{"formula": "(010) Cd3SSeTe surface", "sg": "Imm2, #44", "case": "8.9 Å thick layer", "xc": "GGA-PBE", "ionization potential [eV]": 5.43}
{"formula": "LiScO2", "sg": "P41212", "case": "(001) surface, 9.9 Å film", "xc": "GGA-PBEsol", "ionization potential [eV]": 5.06}
{"formula": "Al2O3 (aluminum oxide)", "case": "(0001) slab, thickness: approx. 13 Å", "xc": "HSE06@PBE", "ionization potential [eV]": 7.91}
{"formula": "AlGa2As3", "case": "(11-20) slab, ~8 Å thick ({110} of the parent cubic lattice), outermost As replaced by Sb", "xc": "r2SCAN meta-GGA", "ionization potential [eV]": 4.74}
{"formula": "(100) LiBaTeF surface", "sg": "P4/nmm, #129", "case": "6.7 Å thick layer", "xc": "GGA-PBEsol", "ionization potential [eV]": 3.89}
{"formula": "(100) GaIn2P2As surface", "sg": "Imm2, #44", "case": "8.2 Å thick layer", "xc": "revPBE", "ionization potential [eV]": 5.02}
{"formula": "(001) γ-lithium aluminum oxide surface", "case": "4.7 Å thick layer", "xc": "HSE06@PBE", "ionization potential [eV]": 7.36}
{"formula": "YPaO4", "sg": "I41/amd", "case": "(110) surface, 7.5 Å film", "xc": "SCAN", "ionization potential [eV]": 5.17}
{"formula": "BaSnF4 (barium tetrafluorostannate)", "sg": "P4/nmm, #129", "case": "2D form, 1 layer thick", "xc": "DFT-LDA", "ionization potential [eV]": 5.68}
{"formula": "(11-20) Al2InSb3 surface", "sg": "P3m1, #156", "case": "6.7 Å thick layer", "xc": "AM05", "ionization potential [eV]": 4.67}
{"formula": "(110) indium(III) antimonide-I surface", "case": "4.7 Å thick layer", "measured": "ionisation energy = 4.84 eV (single crystal, (110) face, 1x1 surface)", "xc": "r2SCAN meta-GGA", "ionization potential [eV]": 5.03}
{"formula": "BiSb3Se3Te3", "sg": "Cm, #8", "case": "2D form, 1 layer thick", "xc": "PBE+D3(BJ)", "remark": "doubtful", "ionization potential [eV]": 5.47}
{"formula": "monoclinic indium monoselenide", "case": "2D form, number of layers: 2", "xc": "PBE+D3", "ionization potential [eV]": 5.42}
{"formula": "AlAs (aluminum arsenide)", "case": "(110) slab, approximately 10 Å thick, with Sb on the outermost As sites", "xc": "GGA-PBEsol", "ionization potential [eV]": 4.77}
{"formula": "MoW2S5Se", "sg": "Cm, #8", "case": "2D form, 1 layer thick", "xc": "PBE+D3(BJ)", "remark": "doubtful", "ionization potential [eV]": 5.50}
{"formula": "SnS2", "sg": "Fd-3m", "case": "(001) surface, 7.9 Å film", "measured": "SnS2 (2H polytype, hexagonal layered, P-3m1): ionisation energy = 6.44 eV (single crystal, (001) face, 300 K, XPS valence band and secondary electron cut-off)", "xc": "GGA-PBE", "ionization potential [eV]": 6.00}
{"formula": "(11-20) Ga5P2As3 surface", "sg": "R3m, #160", "case": "5.9 Å thick layer", "xc": "PBEsol+D3", "ionization potential [eV]": 5.09}
{"formula": "HfO2 (hafnia)", "sg": "P42/nmc, #137", "case": "(100) facet, 3.6 Å thick layer", "xc": "r2SCAN meta-GGA", "ionization potential [eV]": 6.45}
{"formula": "MoWS3Se", "sg": "Cm, #8", "case": "2D form, number of layers: 2", "xc": "PBE+D3(BJ)", "remark": "doubtful", "ionization potential [eV]": 4.77}
{"formula": "(010) Sn2STe surface", "sg": "Cm, #8", "case": "8.5 Å thick layer", "xc": "DFT-LDA", "ionization potential [eV]": 4.65}
{"formula": "HfTiO4 (hafnium titanate)", "sg": "I-4m2, #119", "case": "(100) facet, 9.7 Å thick layer", "xc": "DFT-LDA", "ionization potential [eV]": 6.58}
{"formula": "sinoite (disilicon dinitride oxide)", "case": "(010) facet, 11.0 Å thick layer", "xc": "r2SCAN+D3(BJ)", "ionization potential [eV]": 6.79}
{"formula": "(11-20) Al2CTe surface", "sg": "R3m, #160", "case": "3.6 Å thick layer", "xc": "WC", "ionization potential [eV]": 4.91}
{"formula": "(001) anatase-type zirconium dioxide surface", "sg": "I41/amd, #141", "case": "10.8 Å thick layer", "xc": "HSE06@PBE", "ionization potential [eV]": 7.15}
{"formula": "(11-20) PtK2Si2 surface", "sg": "P-3m1, #164", "case": "8.6 Å thick layer", "xc": "revPBE", "ionization potential [eV]": 3.45}
{"formula": "(11-20) AlGaB2N4 surface", "sg": "P3m1, #156", "case": "4.3 Å thick layer", "xc": "GGA-PBE", "ionization potential [eV]": 4.97}
{"formula": "CdGePAs", "sg": "R3m", "case": "(11-20) surface, 4.1 Å film", "xc": "GGA-PBEsol", "ionization potential [eV]": 5.51}
{"formula": "(100) SnSi2Ge3 surface", "sg": "I-4m2, #119", "case": "film thickness: 4.1 Å, termination: H", "xc": "GGA-PBE", "ionization potential [eV]": 4.72}
{"formula": "B2CSe", "sg": "R3m, #160", "case": "2D form, number of layers: 3", "xc": "LAK", "remark": "doubtful", "ionization potential [eV]": 4.00}
{"formula": "(110) zinc-blende tantalum monocarbide surface", "case": "6.8 Å thick layer", "xc": "r2SCAN meta-GGA", "ionization potential [eV]": 4.33}
{"formula": "Sn3GeC4", "case": "2D form", "xc": "HSE06 hybrid DFT", "ionization potential [eV]": 5.00}
{"formula": "(11-20) Ga2NP surface", "sg": "P3m1, #156", "case": "3.5 Å thick layer", "xc": "PBEsol+D3(BJ)", "ionization potential [eV]": 5.44}